| Crystal | Symmetry | System | Method | Remark | Result | measured |
|---|---|---|---|---|---|---|
| ScO2 | C2/m, no. 12 | - | DFT-r2SCAN | - | calculated band gap 3.93 eV | - |
| Be4TeO3 | P-43m, no. 215 | - | RPA@r2SCAN | - | formation energy -1.65 eV/atom | - |
| Cs3TaO8 | I-42m | - | PET-OMAD-S (machine-learned potential) | - | elastic constant C44 8.03 GPa; Poisson's ratio (Hill average) 0.336; longitudinal speed of sound in a polycrystal 2.904 km/s; transverse speed of sound in a polycrystal 1.443 km/s; elastic Debye temperature 182.5 K | - |
| Ir2SOCl2 | Pm, no. 6 | - | rVV10 | - | calculated band gap 0.92 eV | - |
| AuInTe2 | R3m, no. 160 | - | DFT-PBEsol | - | resistivity times mean free path, ρλ (mean over directions) 63.97 10⁻¹⁶ Ω m²; resistivity times mean free path, ρλ (in the basal plane) 58.52 10⁻¹⁶ Ω m²; resistivity times mean free path, ρλ (along c) 78.63 10⁻¹⁶ Ω m²; Poisson's ratio (Hill average) 0.387; longitudinal speed of sound in a polycrystal 3.003 km/s; transverse speed of sound in a polycrystal 1.290 km/s | - |
| Fr4AuBr3 | Cmmm | - | r2SCAN+SOC | - | volume 51.2 Å³/atom | - |
| spinel MgIn2Se4 | - | - | DD-RSH-CAM | - | calculated band gap 2.06 eV | - |
| Fe2Ga2Ge | P-3m1, no. 164 | - | TM | not the ground state | net magnetic moment 0.62 μB/atom | - |
| Au2SbAsS4 | P1 | -3% biaxial strain in the (010) plane | LAK | - | calculated band gap 1.29 eV | - |
| Zr2Ga | I4/mmm, no. 139 | - | DFT-PBEsol | - | volume 19.3 Å³/atom | Zr2Ga (I4/mcm): volume 20.39 Å³/atom (diffraction) |
| NaCuHgSnSSe3 | P1 | - | DFT-HSE06 | - | formation energy -0.55 eV/atom | - |
| CdZn4Se4Te | R3m | +0.8% biaxial strain in the (11-20) plane | Stillinger-Weber (force field) | - | lowest optical phonon at the zone centre (negative if imaginary) 37.33 cm⁻¹ | - |
| CdYAsSe | R3m, no. 160 | - | vdW-DF-cx | - | volume 31.0 Å³/atom | - |
| Mg3CuGa2Al3 | P-62m, no. 189 | - | DFT-r2SCAN | - | density of states within about 0.2 eV of the Fermi level 0.286 states/eV per atom | - |
| Ba2GeO4 | Fddd, no. 70 | on the lattice of Ba2SiO4 | DFT-PBEsol | - | calculated smallest direct gap 3.862 eV | - |
| YZrNb2Ge2 | P4mm, no. 99 | - | DFT-PBEsol | - | formation energy -0.70 eV/atom | - |